Computed values

At the DFT-r2SCAN level, a neutral S vacancy in Hg3ZnS2Se2 in Cmm2 (32-atom cell, from the pure elements) shows a formation enthalpy of 1.69 eV.
According to r2SCANh, Cd replacing Zn in wurtzite-stannite ZnCu2SiSe4 (25% Cd doping) has a theoretical largest spacing between adjacent energy levels near the Fermi level of 1.587 eV and a theoretical highest occupied to lowest unoccupied eigenvalue gap of 1.587 eV. When ZnCu2SiSe4 (Pmn21) is measured, the band gap is 2.35 eV (roughly, a direct gap, at room temperature, by electrolyte electroreflectance, on a single crystal).
According to HSE06+D3, a two-dimensional structure of PtZrSSe3 in Pm, no. 6 (2L) has a theoretical band gap of 1.11 eV.
At the SG4 level, Ca4Se3 in R-3m, no. 166 shows a DOS near E_F (about ±0.2 eV) of 0.201 states/eV per atom.
According to BEEF-vdW, a neutral Sn vacancy (site 2 of 4) in In3Sn5 in Pmmm (32-atom cell) has a DOS near E_F (about ±0.4 eV) of 0.533 states/eV per atom.
According to DFT-PBEsol, the (010) surface of Co3PdNi6 in P21/m (5.2 Å film) has a DOS near E_F (about ±0.2 eV) of 1.414 states/eV per atom, a spin polarization ratio near the Fermi energy of -77.14 % and a maximum site-projected spin moment of 1.951 μ_B.
According to DFT-HSE06, the (11-20) surface of ScPo in P63/mmc (8.0 Å film) has a theoretical direct band gap of 0.530 eV.
At the BEEF-vdW level, the Ga5Zn2Ag4(001) surface in C2/m, no. 12 (thickness t = 12.6 Å) (remark: doubtful: it includes the strain energy of another functional's geometry) shows a surface energy σ of 0.78 J/m².